DFT results

Zr3GeO8 in I-42m, Ti(Zr) (8-fold site), 1 in every 12 substituted by HSE06 hybrid DFT => substitution energy 2.45 eV
Sc3NbO in Pm-3m, neutral V(O), relative to the pure elements, supercell of 40 atoms by MACE-MPA-0 (machine-learned potential) => defect formation energy 6.19 eV
Zn2GeO4 in I41/amd, Sn(Ge), 1 in every 4 substituted by DFT (PBEsol) (remark: doubtful) => calculated widest gap near the Fermi level 1.074 eV [experiment: undoped Zn2GeO4 (R-3): band gap = 4.4 eV (powder, diffuse reflectance)]
Sr2Ag2ZrS5 in C2/m by DFT (PBEsol) => volume 21.7 Å³ per atom
ordered Cu2Zn0.5Cd0.5SiS2Se2 in P1 by r2SCAN meta-GGA => energy of formation -0.56 eV per atom
InAl5Sb5As in Pm by PET-MAD-S 1.6 (machine-learned potential) => energy of formation -0.29 eV per atom
GeSi3C in R-3m by DFT (PBEsol) (remark: without LO-TO splitting) => top optical phonon 907 cm⁻¹
ordered CdS0.2Se0.2Te0.6(010) surface in Cm, t_film = 6.7 Å by HISS => calculated smallest direct gap 2.650 eV
Nb2MoTe6 in C2/m, two-dimensional structure, 2 ML by GAM => work function 4.49 eV
ZrBi in P213, neutral Zr(i), supercell size: 32 atoms by r2SCAN meta-GGA => largest shift of a host atom 0.592 Å
TiV5S6 in P-31m by r2SCAN meta-GGA => density 5.062 g/cm³, mean distance to the nearest neighbour 2.389 Å, lattice constant a 5.540 Å, lattice constant c 6.109 Å, mean distance from Ti to its 6 nearest neighbours 2.419 Å, mean distance from V to its 6 nearest neighbours 2.392 Å
beta-SeO2 by AM05+SOC => calculated widest gap near the Fermi level 3.665 eV, calculated gap between filled and empty levels 3.665 eV
GdPd2O4 in I41/a, neutral Gd(Pd), relative to the pure elements, supercell of 28 atoms by HSE06 hybrid DFT (remark: doubtful: it includes the strain energy of another functional's geometry) => defect formation energy -6.15 eV
Ag2SiTe3(010) surface in Cmc21, t_film = 3.8 Å by WC (remark: doubtful: it includes the strain energy of another functional's geometry) => surface energy 0.24 J/m²
TaNb2Mo5(100) surface in I4/mmm, t_film = 9.0 Å by HSE06 hybrid DFT => density of states within about 0.2 eV of the Fermi level 0.601 states/eV per atom
BaSn3, slab model of the (0001) surface, thickness of about 8 Å, with substitution of the outermost Sn by Ga by DFT (PBEsol) => mean distance to the nearest neighbour 2.938 Å, height between the outermost atoms 5.390 Å, distance from a replaced site to the nearest atom of the rest of the film 2.875 Å
SrLaCu2As2 in P-3m1, neutral Sr(La), supercell size: 24 atoms by r²SCAN+SOC => density of states within about 0.4 eV of the Fermi level 0.313 states/eV per atom
CaGe2O5 in P-1 by DFT (PBEsol) => calculated band gap 2.68 eV
NiSb2(001) surface in Pa-3, t_film = 9.3 Å by r2SCAN meta-GGA => work function 4.31 eV
La2ZnO2 in I4/mmm, neutral O vacancy, 25-atom cell by HISS => density of states within about 0.4 eV of the Fermi level 0.435 states/eV per atom
Cs3CdBr5 in I4/mcm, Al(Cd), 1 in every 4 substituted by DFT (PBEsol) => substitution energy 0.92 eV
ordered Cd0.2Hg0.4Zn0.4Te(100) surface in I-4m2, t_film = 6.7 Å by DFT (PBEsol) => ionization potential 4.97 eV
ordered W0.5Mo0.5SSe in Pmm2, neutral Mo(Se) (next to 2 Mo and 1 W), supercell size: 24 atoms by HSE06 hybrid DFT => calculated gap between filled and empty levels 0.196 eV, net spin moment of the cell 2 μB, largest spin moment on one atom 1.948 μB
Ti3Mo3Al2 in R32, neutral C interstitial, 32-atom cell by DFT-LDA => density of states within about 0.4 eV of the Fermi level 1.012 states/eV per atom